Task: estimate the DFT (PBEsol) result for rhombohedral La2Ge2Se (#166) (at 6 GPa).
Answer: density of states within about 0.2 eV of the Fermi level 0.338 states/eV per atom

Q: What does PET-MAD-S 1.6 (machine-learned potential) give for orthorhombic Li4K2AsSb (#25) (remark: without LO-TO splitting)?
A: The highest zone-center phonon is 430 cm-1.

Q: What does WC give for CaMgAgLa (F-43m) (remark: doubtful: it includes the strain energy of another functional's geometry)?
A: The formation energy is -0.16 eV/atom.

Q: What does PET-OMat-S (machine-learned potential) give for tetragonal ScK2Cl5 (#123)?
A: The formation energy is -2.21 eV/atom.

Q: What does rVV10 give for Te4AsP3I4 (P3m1)?
A: The bulk modulus is 30 GPa.

Q: What does DFT (PBEsol) give for tetragonal AgBaS2 (#123)?
A: The density of states within about 0.4 eV of the Fermi level is 0.375 states/eV per atom and the highest zone-centre vibration of the computed cell is 308.5 cm⁻¹.

Q: What does DFT-LDA give for cubic CoVSi (#216) (+1.6% equibiaxial strain in (001))?
A: The lowest optical phonon at the zone centre (negative if imaginary) is 296.4 cm⁻¹.

Q: What does r²SCAN+rVV10 give for monoclinic TeSe2 (#5) (remark: doubtful: it relaxed to a cell whose proportions differ from the given one's by over 8%)?
A: The volume is 28.8 Å³/atom.

Q: What does HISS give for orthorhombic PdRhLa2 (#38)?
A: The calculated band gap is 0.00 eV.

Q: What does r2SCAN meta-GGA give for tetragonal Al2Cu2NiRhTa2 (#115) (at the lattice parameters of Hf2RhNiCu2Al2)?
A: The mean distance to the nearest neighbour is 2.659 Å and the mean distance from the Ta site to its 14 nearest neighbours is 2.848 Å.

In experiments on In0.5Ga0.5N (alloy, wurtzite, P63mc), the band gap is 1.75 eV (film, 295 K, optical absorption).
Q: What does B3PW91 give for tetragonal GaInN2 (#115) (at 20 GPa)?
A: The calculated smallest direct gap is 2.182 eV.

Task: estimate the r2SCAN meta-GGA result for cubic AlCoIrNb (#216).
Answer: formation energy -0.68 eV/atom

Q: What does DFT-LDA give for tetragonal CdGeN2 (#122)?
A: The calculated band gap is 1.00 eV.

Task: estimate the vdW-DF3-opt1 result for monoclinic Sn2SSeTe2 (#5).
Answer: formation energy -0.21 eV/atom

Q: What does DFT-LDA give for LaAgZnAs2 (P3m1)?
A: The formation energy is -0.68 eV/atom.

Task: estimate the DFT (PBEsol) result for tetragonal Al2CuTi3 (#123).
Answer: resistivity times mean free path, ρλ (in the basal plane) 10.50 10⁻¹⁶ Ω m², resistivity times mean free path, ρλ (along c) 18.00 10⁻¹⁶ Ω m², Poisson's ratio (Hill average) 0.277, longitudinal speed of sound in a polycrystal 6.712 km/s, transverse speed of sound in a polycrystal 3.728 km/s and elastic Debye temperature 500.6 K